Task: estimate the PET-OMAD-S (machine-learned potential) result for PbGeAs2 [I-42d] (at 3 GPa) (remark: doubtful: it relaxed to a cell whose proportions differ from the given one's by over 8%).
Answer: average volume per atom 23.4 Å³/atom

Q: What does HSE12 give for Cs2NiRhS4 [P2/c] (-2% [010] uniaxial strain)?
A: The average volume per atom is 22.0 Å³/atom.

Task: estimate the PET-OMAD-S (machine-learned potential) result for Ni3Ti-type TiPt3.
Answer: average volume per atom 14.8 Å³/atom
When TiPt3 (P-3m1) is measured, the volume is 14.61 Å³/atom (diffraction).

Q: What does PET-OMat-S+D3(BJ) (machine-learned potential) give for niobium pentaiodide [P-1] (at 6 GPa)?
A: The average volume per atom is 30.0 Å³/atom.

Task: estimate the DFT-PBEsol result for Ti4TaAl5 [P4/mmm].
Answer: average volume per atom 15.9 Å³/atom

Task: estimate the DFT-PBE result for NbCr2Rh3 [Pmma].
Answer: average volume per atom 14.3 Å³/atom

Q: What does rev-vdW-DF2 give for CuAl2Se4 [R-3m]?
A: The average volume per atom is 22.9 Å³/atom.

Q: What does r²SCAN+D3(BJ) give for SbSe2 [C2/m] (initialized in the C2 phase)?
A: The average volume per atom is 27.3 Å³/atom.